DFT results

[LDA] B27 TiSi (001) surface, film thickness 4.9 Å: surface energy = 2.79 J/m2
[LDA] NiTi, slab cut parallel to the (010) plane, ≈10-Å-thick layer: density of states within about 0.2 eV of the Fermi level = 1.012 states/eV per atom
[WC] W3Ge2Si4 (I4/mmm, no. 139), Al_Ge, Al doping level: 25% (remark: doubtful): density of states within about 0.4 eV of the Fermi level = 0.226 states/eV per atom
[PBEsol] InGaAlAs3 (11-20) surface (P3m1, no. 156), film thickness 4.1 Å: electron affinity = 3.71 eV
[PBEsol] wurtzite CdS (P63mc), (10-10) surface, 3.6 Å film: ionization energy = 5.73 eV; vs experimental value: CdS (P63mc): ionisation energy = 7.26 eV (photoemission)
[RPBE+D3] Bi2SSeTe (R3m, no. 160): hole mass (harmonic mean over directions) = 0.308 m_e
[PBEsol] γ-Ni2SiO4: largest spin moment on one atom = 1.552 μB; vs experimental value: Ni2SiO4 (Pnma): ordered moment = 2.03 μB (for Ni, 2 K, neutron powder diffraction)
[LDA] Ga3Al2As3Sb2 (100) surface (I-4m2, no. 119), film thickness 8.4 Å: electron affinity = 4.17 eV
[r²SCAN] GeSi5 (100) surface (I-4m2, no. 119), slab thickness 7.7 Å, H-passivated (remark: doubtful: it includes the strain energy of another functional's geometry): surface energy relative to the bulk and H2 molecules = 0.185 J/m²
[PBEsol] HfZr2Ti3H6 (Pm, no. 6): density of states within about 0.4 eV of the Fermi level = 0.621 states/eV per atom
[HSEsol] FeS2, slab cut parallel to the (001) plane, ≈8-Å-thick layer: computed band gap = 2.24 eV
[r²SCAN] NbWCN (11-20) surface (P3m1, no. 156), film thickness 7.3 Å: density of states within about 0.2 eV of the Fermi level = 0.521 states/eV per atom
[HSE06@PBE] WSSe, v_Se^{0} in a sheet, 36-site supercell (remark: doubtful): ionization energy = 6.00 eV
[rev-vdW-DF2] InGe2BiSe5 (P3m1, no. 156), Sb_Ge (site 2 of 2), Sb doping level: 25%: lattice constant a = 4.028 Å, mean distance from the doped site to its 3 nearest neighbours = 2.804 Å, change in volume per atom = 0.993 %
[MACE-MPA-0 (machine-learned potential)] ScBSO2 (Cc, no. 9): shear modulus (Hill average) = 44.78 GPa, Young's modulus (Hill average) = 119.0 GPa, highest zone-centre vibration of the computed cell = 1213 cm⁻¹, Poisson's ratio (Hill average) = 0.329, longitudinal speed of sound in a polycrystal = 7.485 km/s, transverse speed of sound in a polycrystal = 3.776 km/s
[LDA] β-Ge3N4 (P63/m) (remark: doubtful: it includes the strain energy of another functional's geometry): energy of formation = -0.46 eV/atom; vs experimental value: Ge3N4 (phase not stated): formation enthalpy = -15.1 kcal/mol (298 K)
[HSE06@PBE] K2PtC2 (P-3m1, no. 164): computed band gap = 1.71 eV
[LDA] Ti2TaW3 (11-20) surface (P3m1, no. 156), film thickness 9.0 Å: work function = 4.45 eV
[r²SCAN] AlGaN2 (100) surface (P-4m2, no. 115), film thickness 4.7 Å: electron affinity = 3.73 eV
[LDA] SnSi4C (P3m1, no. 156), v_Si^{0} (next to 3 C and 1 Si), biaxial ε_∥ = -1.6%, (0001) plane in the ordered lattice's basis, cell size 24 atoms, μ_i at pure-element values (remark: doubtful: it includes the strain energy of another functional's geometry): defect formation energy = -0.45 eV
[PBE+D3(BJ)] Ga2TeSe (P-6m2, no. 187): energy of formation = -0.41 eV/atom
[r²SCAN] Li2NaHg (Fm-3m): volume = 19.9 Å³/atom
[HSE06] ZrTiO4 (010) surface (P2/c, no. 13), film thickness 11.0 Å: ionization energy = 6.79 eV
[r²SCAN] Al3NPSb (Cm, no. 8), v_P^{0}, 36-site supercell: mean outward shift of the defect site's first shell of neighbours = -0.204 Å, largest shift of a host atom = 0.425 Å
[PBEsol] CrGe2Se2S (Immm, no. 71): energy of formation = -0.22 eV/atom
[PBEsol] CaF2-type CoSi2 (111) surface, film thickness 6.1 Å: density of states within about 0.2 eV of the Fermi level = 0.567 states/eV per atom
[PBEsol] HfSiO4 (F-43m, no. 216), Ga_Si, 1-in-4 replacement: net spin moment of the cell = 0.998 μB, largest spin moment on one atom = 0.072 μB
[PET-OMat-S (machine-learned potential)] Hf2SSe3 (P3m1, no. 156), S_Se^{0} (site 3 of 3), 24-site supercell, all Δμ = 0 relative to the elemental phases (remark: doubtful: it includes the strain energy of another functional's geometry): defect formation energy = -0.43 eV
[PBEsol] Li2AgSn (Fm-3m, no. 225): density of states within about 0.4 eV of the Fermi level = 0.292 states/eV per atom
[HSE06] zinc blende CuCl (110) surface (F-43m, no. 216), film thickness 11.2 Å: electron affinity = 3.47 eV
[PBEsol] CaMgHfGe2 (Cmmm): energy of formation = -0.53 eV/atom
[PBE] Co2B (101) surface (I4/mcm, no. 140), film thickness 8.1 Å: work function = 4.67 eV